Calculated properties

According to HSE06, a neutral Rb_Au center in AuBi2K2Rb3 (space group R-3m, No. 166) (32-atom host supercell) has an average nearest-neighbor outward relaxation at the defect site of 0.274 angstrom and a greatest distance moved by any host atom of 0.821 angstrom.
At the PBEsol level, CoSbTe (space group P2_1/c, No. 14) shows an average volume per atom of 20.3 Å3/atom.
According to r2SCAN, a W_Ta center (site 3 of 3) in CN4Ta5 (space group P-6m2, No. 187) (dopant: W, 20%) has a unit-cell edge length a of 2.945 angstrom, a unit cell dimension c of 14.35 angstrom, an average distance from the dopant site to its 6 nearest neighbors of 2.188 angstrom and a change in average atomic volume of -1.083 %.
According to r2SCAN, Ta substituting for Zr in ZrTi4Co (space group P4/mmm) (1 in 4) (remark: doubtful) has a substitution energy E_sub of 0.27 eV.
At the OFR2 level, a neutral Pd_i center in AuPd8Sn6 (space group R-3, No. 148) (30-atom host supercell) shows a density of states N(E) averaged over approximately EF ± 0.4 eV of 0.389 states/eV per atom.
According to r2SCAN, AsBa2BiH2Mg2 (space group P2_1/m, No. 11) has a VRH shear modulus G of 23.71 GPa, a VRH Young's modulus of 57.86 GPa, a Poisson's ratio (Voigt–Reuss–Hill average) of 0.220, an aggregate compressional wave velocity VP of 3.611 km/s, a transverse wave speed cT in a polycrystalline solid of 2.163 km/s and a Debye temperature from elastic constants of 243.8 K.
According to r2SCAN, Cd2Hg4Mg2SeTe7 (space group I4mm, No. 107) has a density of states N(E) averaged over approximately EF ± 0.4 eV of 0.423 states/eV per atom.
According to GFN1-xTB (tight binding), Pb substituting for Ti in Ti4O5 (space group I4/m) (1 in 16) has a density of states N(E) averaged over approximately EF ± 0.4 eV of 1.790 states/eV per atom.
According to MACE-MPA-0 (machine-learned potential), a neutral Al_i center in Al3Ga3N5P (space group Cm, No. 8) (36-atom cell, μi = μi(pure element)) has a formation energy E_f of 2.53 eV.
According to HSE06, β-O3W (space group Pbcn, No. 60) has an E_f of -2.12 eV atom⁻¹. In experiments on O3W (P21/c), the formation enthalpy is -842.9 kJ/mol.
According to r2SCAN, the (11-20) surface of Ni3Cu (space group R-3m) (7.4 Å film) has a WF of 4.23 eV.
At the HSE06 level, a (001) surface slab of Ba2CoN2 (≈13-Å-thick layer, indices in the ordered crystal's lattice basis) shows a maximum site-projected spin moment of 0.929 μ_B.